Calculated properties

Compound & Space group & measured & Method & Atomic volume [Å³ per atom] \\
\hline
MoSSe & P6$_{3}$mc, hexagonal & - & HSE06+D3 & 17.8 \\
Ag$_{7}$Ga$_{8}$S$_{32}$TlZn$_{16}$ & I-42m, tetragonal & - & r²SCANh & 20.8 \\
Mg$_{2}$S$_{3}$Zn & Cc, monoclinic & - & r2SCAN & 21.6 \\
LaPdSb$_{2}$ & P4/nmm, tetragonal & - & r2SCAN & 26.0 \\
chalcopyrite ZnSnP2 & I-42d & - & HSE06 & 22.8 \\
K2NiF4-type O$_{4}$Sr$_{2}$Ti & - & volume 13.58 Å³/atom (diffraction) & r²SCAN+U+rVV10 & 13.5 \\
Pd$_{3}$Sn$_{4}$ & C2/m, monoclinic & - & r2SCAN & 20.6 \\
GaNNb$_{3}$ & Cmcm, orthorhombic & - & r2SCAN & 14.5 \\
NZnZr$_{3}$ & Cmcm, orthorhombic & - & r2SCAN & 17.1 \\
La4In2O & I4/mmm & - & r²SCAN+rVV10 & 29.8 \\
V4W3Mo4 & C2/m & - & r2SCAN & 14.8 \\
Pb31VSe32 & Pm-3m & - & r²SCAN+rVV10 & 28.6 \\
Mo$_{7}$OsS$_{16}$ & Amm2, orthorhombic & - & r²SCAN+rVV10 & 18.1 \\
CuPd$_{2}$Ti & I4/mmm, tetragonal & - & r2SCAN & 14.1 \\
Ba$_{5}$O$_{14}$Sc$_{6}$ & Cmc2$_{1}$, orthorhombic & - & PBE0 & 18.4 \\
orthorhombic As$_{2}$BaZn$_{2}$ & - & volume 23.19 Å³/atom (diffraction) & r2SCAN & 23.2 \\